Computed values

compound	symmetry	functional	energy of formation [eV/atom]	expt.
columbite CoNb2O6	-	PBE0	-2.53	-
cubic Sc2O3	Ia-3	r2SCAN meta-GGA	-3.86	formation enthalpy = -1908.6 kJ/mol (Mn2O3 type, 298 K)
Li2In2SiSe6	Cc, No. 9	SCAN	-0.87	-
KH	Fm-3m, No. 225	DFT (PBEsol)	-0.22	formation enthalpy = -57.72 kJ/mol (298 K)
C14 ScFe2	-	HSE06 hybrid DFT	-0.07	-
BeAl6O10	P2_1/c, No. 14	r2SCAN+D4	-3.32	BeAl6O10 (phase not stated): formation enthalpy = -5624 kJ/mol (298 K)
L21 Ni2HfGa	-	r2SCAN0	-0.51	-
Ba6SbB3S12	P2_1/c, No. 14	HSE06 hybrid DFT	-1.55	-
Pb4V2O4(Se2O5)(SeO3)4	Fdd2, No. 43	MS2	-1.27	-
ferruccite (NaBF4)	Cmcm, No. 63	PBE+D3	-2.97	formation enthalpy = -1774 kJ/mol (single crystal, 298 K)
B1 KI	-	revPBE	-1.50	formation enthalpy = -327.9 kJ/mol (compiled standard enthalpy)
C14 LaOs2	-	DFT-LDA	-0.02	-